When YbFe2O4 (space group R-3m) is calculated with r2SCAN+U, the net magnetic moment is 0.00 μB per atom.
When rhodochrosite (MnCO3) (space group R-3c) is calculated with DFT (PBEsol) (remark: in its own antiferromagnetic order), the net magnetic moment is 0.00 μB per atom.
When titanium beryllide (space group I4/mmm) is calculated with DFT (PBE), the net magnetic moment is 0.00 μB per atom.
We ran r2SCAN meta-GGA on Tl2CeP2S7 (space group P21/c) and found that its net magnetic moment is 0.08 μB per atom.
When alpha-NiS (space group P63/mmc) is calculated with AM05, the net magnetic moment is 0.00 μB per atom.
When BaFeSi4O10 (space group P4/ncc) is calculated with r2SCAN+D3 (remark: D3 may have made this false; in its own antiferromagnetic order), the net magnetic moment is 0.00 μB per atom.
When layered perovskite Sr2RuO4 (space group I4/mmm) is calculated with PBE+D3, the net magnetic moment is 0.00 μB per atom.
We ran BLYP on EuCdGeSe4 (space group Ama2) (remark: in its own antiferromagnetic order) and found that its net magnetic moment is 0.00 μB per atom.
We ran LAK on rubidium iron molybdate (space group P-3m1) and found that its net magnetic moment is 0.42 μB per atom.
In the lab, EuZn2P2 (P-3m1) shows a saturation moment per atom of 1.36 μB (trigonal CaAl2Si2-type, single crystal, 2 K, SQUID magnetisation isotherm). When EuZn2P2 (space group P-3m1) is calculated with RPBE, the net magnetic moment is 1.40 μB per atom.
When chromium monoboride (space group Cmcm) is calculated with r2SCAN-L, the net magnetic moment is 0.00 μB per atom.
When cerium phosphate (space group P2_1/c) is calculated with PBE+D3, the net magnetic moment is 0.17 μB per atom.
We ran vdW-DF-cx on pyrophanite (manganese titanate) (remark: in its own antiferromagnetic order) and found that its net magnetic moment is 0.00 μB per atom.
We ran AM05 on triclinic copper tungstate (remark: in its own antiferromagnetic order) and found that its net magnetic moment is 0.00 μB per atom.
We ran OFR2 on platinum (space group Fm-3m) and found that its net magnetic moment is 0.00 μB per atom.
We ran rVV10 on B2 CoAl (space group Pm-3m) and found that its net magnetic moment is 0.00 μB per atom.